DFT results

| compound | space group | case | method | remark | V/N [Å³/atom] | measured |
|---|---|---|---|---|---|---|
| MgCN2 | P63/mmc | - | HSE | - | 10.9 | - |
| Sn3PtS6Se2 | P3m1 | - | r2SCAN+D3(BJ) | - | 22.8 | - |
| AgCuMgZr | F-43m, no. 216 | - | r2SCAN+SOC | - | 17.5 | - |
| GeS | Pmn21 | - | optB88-vdW | - | 22.1 | GeS (Pnma): volume = 20.48 Å³/atom (diffraction) |
| HfCu2 | P6/mmm | - | HSE | - | 15.2 | - |
| AgBrCl3Ga | P1, no. 1 | - | GGA-PBEsol | - | 29.5 | - |
| AsBa3Be3H3P2 | R3, no. 146 | - | r²SCAN | - | 17.8 | - |
| 2H-TaTe2 | P63/mmc | - | r2SCAN+rVV10 | - | 27.1 | TaTe2 (C2/m): volume = 26.32 Å³/atom (diffraction) |
| Ba2CN2BrCl | Cm | - | LDA | - | 23.7 | - |
| hexagonal chromium disilicide | - | -2% biaxial strain in the (0001) plane | HSE | - | 11.1 | unstrained CrSi2 (P6422): volume = 12.02 Å³/atom (diffraction) |
| ordered Mg0.5Hg0.5Te | P-4m2, no. 115 | -0.5% biaxial strain in the (001) plane | GGA-PBEsol | - | 33.8 | - |
| NaHf2N3 | P-3m1 | - | vdW-DF-cx | - | 12.5 | - |
| SnO2 (tin(IV) oxide) | Ama2, no. 40 | - | r²SCAN | - | 22.7 | SnO2 (P42/mnm): volume = 11.92 Å³/atom (diffraction) |
| MgCd7C4 | P-43m | - | MACE-MPA-0 (machine-learned potential) | - | 16.9 | - |
| CsRb3Tl2In2Te4 | Pm | - | HSE | - | 44.1 | - |
| ordered Si0.5Ge0.125Sn0.375 | Pmm2, no. 25 | at 0.5 GPa | r²SCAN | - | 25.3 | - |
| Al3AsInSb3 | P3m1, no. 156 | - | PET-MAD-S 1.6 (machine-learned potential) | - | 29.1 | - |
| AlFe4In5Mn2 | I4/mmm, no. 139 | - | HSE12 | doubtful: it relaxed to a cell whose proportions differ from the given one's by over 8% | 18.1 | - |
| GePTa | P4/nmm, no. 129 | - | HSE | - | 15.8 | - |
| PdNi2AuSn2 | Cmmm | - | HSE | - | 17.7 | - |
| Br2ILa | Cmcm, no. 63 | - | HISS | doubtful: it relaxed to a cell whose proportions differ from the given one's by over 8% | 36.3 | - |
| Li2MgSnSe4 | P2/m | - | HSE | - | 20.8 | - |
| Ge2Si | P-3m1 | - | LDA | - | 21.4 | - |
| AlGa5N6 | P3m1, no. 156 | - | PET-OMAD-S+D3(BJ) (machine-learned potential) | - | 11.0 | - |